{"compound": "orthorhombic Cu4NbRu2Ta", "space_group": "Pmm2", "method": "DFT (PBEsol)", "DOS within ~0.2 eV of E_F [states/eV per atom]": 0.670}
{"compound": "monoclinic AsITe", "space_group": "P2_1/m", "system": "+2.4% biaxial strain in the (100) plane", "method": "HLE16", "harmonic average of the effective mass of holes over crystal directions [m₀]": 3.353}
{"compound": "tetragonal La", "space_group": "I4/mmm", "method": "r²SCAN+rVV10", "remark": "doubtful: the cell is unstable against strain in DFT", "elastic tensor component C11 [GPa]": 17.17, "elastic tensor component C12 [GPa]": 50.00, "elastic tensor component C13 [GPa]": 16.15, "elastic tensor component C33 [GPa]": 27.80, "elastic tensor component C44 [GPa]": 10.64}
{"compound": "C5FeO5", "space_group": "C2/c", "method": "HISS", "calculated bandgap energy [eV]": 5.35}
{"compound": "cubic Hf4Ir4Mo3WZr4", "space_group": "P-43m", "system": "-1.5% biaxial strain in the (001) plane", "method": "DFT (PBEsol)", "DOS within ~0.4 eV of E_F [states/eV per atom]": 0.732, "E_strained − E_unstrained [meV/atom]": 9.077, "mean in-plane normal stress in the tension-positive convention [GPa]": -5.846}
{"compound": "cubic FeIr12Mn3", "space_group": "Im-3m", "method": "r2SCAN meta-GGA", "DOS within ~0.4 eV of E_F [states/eV per atom]": 0.921, "spin polarisation of the electronic states near the Fermi level [%]": 52.74, "largest atomic spin magnetic moment [μB]": 3.137}
{"compound": "TiPtS2Se2", "space_group": "Pm", "method": "SG4", "remark": "doubtful: it includes the strain energy of another functional's geometry", "formation energy from the elements [eV per atom]": -0.74}
{"compound": "orthorhombic MgN5Zr4", "space_group": "Immm", "method": "DFT (PBEsol)", "bulk modulus [GPa]": 243}
{"compound": "monoclinic BeMgPb4S6", "space_group": "Cm", "method": "r2SCAN meta-GGA", "formation energy from the elements [eV per atom]": -0.84}
{"compound": "tetragonal BrCs2F6Fe", "space_group": "I4/mmm", "system": "+2.4% uniaxial strain along [110], other dimensions held", "method": "LDA+U", "magnetization M [μ_B/atom]": 0.50}
{"compound": "trigonal Al3Ga5Se5Te3", "space_group": "P3m1", "system": "+3.6% shear strain between [11-20] and [1-100]", "method": "vdW-DF3-opt2", "calculated bandgap energy [eV]": 0.28}
{"compound": "tetragonal Al2Co3Mn", "space_group": "P4/mmm", "method": "DFT (PBEsol)", "remark": "without LO-TO splitting", "highest-frequency Γ mode without LO–TO splitting [cm-1]": 387}
{"compound": "orthorhombic As3Ga4InP2", "space_group": "Imm2", "method": "HSE06 hybrid DFT", "calculated minimum vertical band gap [eV]": 1.368}
{"compound": "rhombohedral LaRbS2", "space_group": "R-3m", "expt.": "LaRbS2 (R-3m): band gap = 3.84 eV (doped, band edge in photoluminescence excitation)", "method": "HSE06 hybrid DFT", "calculated bandgap energy [eV]": 3.53}
{"compound": "Ag2CoSnS4", "space_group": "I-4", "system": "-0.5% biaxial strain in the (001) plane", "method": "PBEsol+DMFT", "maximum long-time d-shell magnetic moment in the paramagnetic phase [μB]": 2.775, "max. instantaneous d moment [μB]": 2.831}
{"compound": "tetragonal Co5Ru4", "space_group": "I4/mmm", "method": "DFT (PBEsol)", "spectral reflectance at 589 nm [%]": 76.21, "refractive index at 589 nm": 2.918, "extinction coefficient at 589 nm": 5.806, "refractive index at 193 nm": 0.935, "extinction coefficient at 193 nm": 2.214}